[DFT-PBEsol] MgHg2S3 (magnesium mercury sulfide) [Cc, monoclinic], -2.4% uniaxial deformation along [010]: computed E_gap = 0.59 eV
[DFT-HSE06] MgAgZn2S4 (magnesium silver zinc sulfide) [Ama2, orthorhombic]: DOS near EF (about ±0.4 eV) = 0.316 states/eV per atom
[DFT-PBEsol] GeSi5 [C222, orthorhombic]: computed direct band gap = 0.487 eV
[PET-OMat-S (machine-learned potential)] Co2NiIn3 [P4/mmm] (remark: without LO-TO splitting): highest phonon wavenumber at q = 0 (without LO–TO splitting) = 186 1/cm
[r2SCAN+D3(BJ)] C12H10Cl2CdN2O4 [P-1, triclinic]: heat of formation = -0.46 eV atom⁻¹
[DFT-r2SCAN] YInTa2O8 (yttrium indium tantalum oxide) [P2, monoclinic], at the lattice parameters of LaYTa2O8: mean nearest-neighbour (NN) spacing = 2.003 Å, ⟨dNN⟩ (In site, 8-fold coordination) = 2.473 Å
[DFT-r2SCAN] BiBaPO6 [P312, trigonal]: K0 = 104 GPa
[DFT-HSE06] intermetallic TiNb2Pt4Al [R-3m, rhombohedral]: atomic volume = 15.9 Å3/atom
[DFT-r2SCAN] HgAg2GeS2Te2 [Aem2, orthorhombic] (remark: doubtful): hole conductivity effective mass (directional harmonic mean) = 0.836 m0
[HSE06+D3] β-oxygen [R-3m, rhombohedral], ε_biax = +2% in the (0001) plane (remark: doubtful: two programs disagree under rVV10): a-axis length = 3.493 Å, c-axis lattice parameter = 11.17 Å, mean nearest-neighbour (NN) spacing = 1.210 Å, shortest bond length from O to its first coordination sphere = 1.210 Å, maximum distance from O to its first-shell neighbors = 1.210 Å [observed: unstrained O (β, rhombohedral, R-3m): a = 3.307, c = 11.256 Å (28 K, hexagonal axes)]
[N12] InTa2Se2S2 [Cc, monoclinic], Cc ordering, 71% unlike pairs (remark: doubtful: it includes the strain energy of another functional's geometry): ΔE relative to the Imm2 configuration = 1.019 meV per atom
[DFT-PBEsol] Ti5Se4 (titanium selenide) [I4/m, tetragonal]: atomic volume = 17.5 Å3/atom
[DFT-r2SCAN] silicon dioxide (SiO2) [P6222, hexagonal], +1.6% uniaxial deformation along [0001]: computed direct band gap = 6.399 eV [observed: unstrained SiO2 (P42/mnm): optical gap = 8.75 eV (single crystal, 290 K, optical absorption threshold)]
[DFT-PBEsol] intermetallic W2CoPtNi2 [P4mm, tetragonal]: elastic constant C13 = 220.9 GPa, elastic constant C33 = 343.7 GPa, elastic constant C44 = 155.2 GPa, largest on-site spin moment = 0.987 Bohr magnetons, Hill-averaged Poisson ratio = 0.329, longitudinal wave speed cL in a polycrystal = 5.120 km/s
[HSE06+D3(BJ)] Pt2SnS2Se4 [P3m1, trigonal], +1.5% uniaxial deformation along [0001]: DOS near EF (about ±0.2 eV) = 0.045 states/eV per atom, strain energy Es = 0.406 meV per atom, uniaxial normal stress (compression negative) = 0.464 GPa
[DFT-HSE06] trirutile-type Bi2MgO6, under biaxial strain of +2% in the (001) plane, other dimensions fixed: threshold energy for strong absorption (10 per micrometer) = 2.764 eV, power reflection coefficient at 589 nm = 17.58 %, optical constant n at 589 nm = 2.409, k at 589 nm = 0.265, optical constant n at 193 nm = 1.763, k at 193 nm = 0.781
[DFT-PBEsol] intermetallic CeYCu4In2 [P4/mmm, tetragonal] (remark: doubtful): DOS near EF (about ±0.2 eV) = 0.963 states/eV per atom, electron spin polarization in an energy window around EF = 43.08 %, largest on-site spin moment = 0.304 Bohr magnetons
[SOGGA11-X] Na2MnF6 (sodium manganese fluoride) [P-31m, trigonal]: largest on-site spin moment = 2.944 Bohr magnetons
[SevenNet-0 (machine-learned potential)] Pb2Hf7O16 [R-3]: GH = 64.55 GPa, VRH Young's modulus = 173.0 GPa, elastic constant C11 = 253.6 GPa, elastic constant C12 = 152.6 GPa, elastic constant C13 = 125.4 GPa, elastic constant C33 = 307.5 GPa
[DFT-r2SCAN] Mn5CoNi [R3m], -2% biaxial strain in the (0001) plane: DOS near EF (about ±0.2 eV) = 1.318 states/eV per atom, strain energy Es = 17.72 meV per atom, mean in-plane stress (negative in compression) = -14.50 GPa
[DFT-PBEsol] Mg4CsPAs2 [P4/mmm, tetragonal]: conduction-band effective mass = 0.33 m0
[DFT-r2SCAN] Zr5NbC5 (zirconium niobium carbide) [C2/m, monoclinic], -0.75% uniaxial deformation along [001]: DOS near EF (about ±0.4 eV) = 0.315 states/eV per atom, strain energy Es = 0.891 meV per atom, uniaxial normal stress (compression negative) = -2.741 GPa
[DFT-PBEsol] intermetallic Mn3FeCo4 [I4/mmm, tetragonal] (remark: doubtful): DOS near EF (about ±0.4 eV) = 1.004 states/eV per atom, GH = 155.4 GPa, VRH Young's modulus = 377.1 GPa, ω_max(Γ) of the simulation cell = 297.8 1/cm, largest on-site spin moment = 2.241 Bohr magnetons, Hill-averaged Poisson ratio = 0.213
[DFT-HSE06] GaInRb2As2O [Cm, monoclinic], P = 2 GPa: computed E_gap = 1.85 eV